[PBE+D3(BJ)] ZrSnSe₄ (space group C2/m, #12), two-dimensional crystal, 4 layers: calculated bandgap = 0.00 eV
[r²SCAN+D3(BJ)-ATM] TiGeSi₂N₄O₂ (space group P1, #1): E_f = -1.57 eV atom⁻¹
[GGA-PBEsol] PdNiSi (space group Amm2, #38), (010) surface, 5.6 Å film: average nearest-neighbor distance = 2.312 angstrom, slab thickness d between the centres of the outermost atoms = 3.677 angstrom, shortest interatomic contact = 2.245 angstrom
[GGA-PBEsol] FeCo₂Pt (space group Pmmm, #47), (110) surface, 6.3 Å film: surface energy = 2.18 J m-2
[GGA-PBE] Mg₅Al₂ (space group C2/m, #12): density = 1.938 g cm⁻³, average nearest-neighbor distance = 2.884 angstrom, lattice parameter a = 15.47 angstrom, lattice parameter b = 6.075 angstrom, cell length c = 7.197 angstrom, lattice angle β of the conventional cell = 117.3 deg
[SevenNet-l3i5 (machine-learned potential)] TiSn₂S₃Se₃, two-dimensional crystal (remark: doubtful: the cell and its end members may not have kept one structure): enthalpy of mixing from the two-dimensional end members TiSSe and SnSSe of the same structure type = 2.296 meV per atom
[LDA] CuAu-ordered Ga2SbAs (space group P-4m2): enthalpy of mixing ΔH_mix from the F4̄3m end members GaSb and GaAs = 28.42 meV per atom
[SevenNet-0 (machine-learned potential)] HfGe2 (space group Cmcm), (001) surface, 9.3 Å film: surface energy = 1.16 J m-2
[LDA] double perovskite Ba₂LiOsO₆, neutral O vacancy, 30-atom cell: average nearest-neighbor outward relaxation at the defect site = 0.143 angstrom, maximum change in position of a host atom = 0.403 angstrom
[PBE+rVV10L] IrRhAl₄ (space group I4/mmm, #139), Ni replacing Rh, 1 in 4: mean density of states in a window of roughly ±0.4 eV centred on EF = 0.381 states/eV per atom
[PET-MAD-S 1.6 (machine-learned potential)] GeSi₃ (space group C2/m, #12): V/N = 20.8 Å³/atom
[SevenNet-l3i5 (machine-learned potential)] ZrSiC₂ (space group R3m, #160), neutral C on the Si site, 28-atom cell, from the pure elements: E_f = 4.46 eV
[GGA-PBE] W₂Si₃Ge (space group Amm2, #38): E_f = -0.21 eV atom⁻¹
[GGA-PBE] Rh2P (space group Fm-3m), (111) surface, 19.0 Å film: mean density of states in a window of roughly ±0.2 eV centred on EF = 0.341 states/eV per atom
[GGA-PBEsol] InGa₂Al₃N₆ (space group Cm, #8), C replacing N (next to 1 Al, 1 Ga and 2 In), 1 in 18: largest atomic spin magnetic moment = 0.266 Bohr magnetons
[GGA-PBEsol] SnGeO4 (space group Cmmm), neutral O vacancy (next to 2 Ge and 1 Sn), 24-atom cell: average nearest-neighbor outward relaxation at the defect site = -0.172 angstrom, maximum change in position of a host atom = 0.761 angstrom
[GGA-PBEsol] hcp zinc, (0001) surface, 7.0 Å film: WF = 4.35 eV [expt.: work function = 4.26 eV ((0001) face, photoelectric)]
[GGA-PBE] CdZnTe₂ (space group R3m, #160), (112̄0) surface, 9.0 Å film: electron affinity = 3.78 eV
[PET-OMat-S (machine-learned potential)] BaHfCCl (space group R3m, #160): V/N = 21.0 Å³/atom
[MACE-MPA-0 (machine-learned potential)] YAl₃P₂N₂ (space group Cm, #8): V/N = 16.8 Å³/atom
[LDA] half-Heusler LuPtBi, (110) surface, 9.2 Å film: surface energy = 1.30 J m-2
[GGA-PBE] Sb₈Se₆Te₅S, two-dimensional crystal: directionally averaged hole effective mass (harmonic mean) = 0.252 m_0
[GGA-PBEsol] zinc-blende cadmium selenide, (110) surface, 6.6 Å film (remark: doubtful: it includes the strain energy of another functional's geometry): surface energy = 0.36 J m-2
[r²SCAN] KO3Cl phase II (space group R3m), neutral O vacancy, 45-atom cell, from the pure elements: E_f = 1.12 eV
[GGA-PBEsol] Sn₂GeSi (space group R3m, #160), neutral Sn on the Si site, 28-atom cell, from the pure elements (remark: doubtful: it includes the strain energy of another functional's geometry): E_f = -0.36 eV
[PET-MAD-S 1.6 (machine-learned potential)] TiTaSi₂ (space group Immm, #71), Ge replacing Si, 1 in 16: substitution energy = 0.11 eV
[GGA-PBE] beta-gallium(III) selenide (space group Cc, #9): lattice parameter a = 6.810 angstrom, lattice parameter b = 11.98 angstrom, cell length c = 6.774 angstrom, lattice angle β of the conventional cell = 108.6 deg [expt.: a = 6.66 Å (diffraction structure determination, on the paper's own axes)]
[GGA-PBEsol] TiSi₂O₆ (space group C2, #5), Ag replacing Ti, 1 in 4: substitution energy = 12.51 eV
[GGA-PBEsol] Pb₄SnTe₄S (space group C2/m, #12) (remark: doubtful: the gap is so narrow that the bands may be inverted): me* = 0.11 m_0
[GGA-PBEsol] MoReS₂Te₂ (space group Imm2, #44), neutral Te self-interstitial, 24-atom cell, from the pure elements: E_f = 3.59 eV
[r²SCAN] Ga2NAs (space group R3m), Sb substituting for As, 1 in 7: mean density of states in a window of roughly ±0.4 eV centred on EF = 0.126 states/eV per atom
[MACE-MPA-0 (machine-learned potential)] Cs₄TeSe₅ (space group Cm, #8): speed of sound (shear waves, polycrystal) = 1.154 km s⁻¹, θD^el = 110.5 K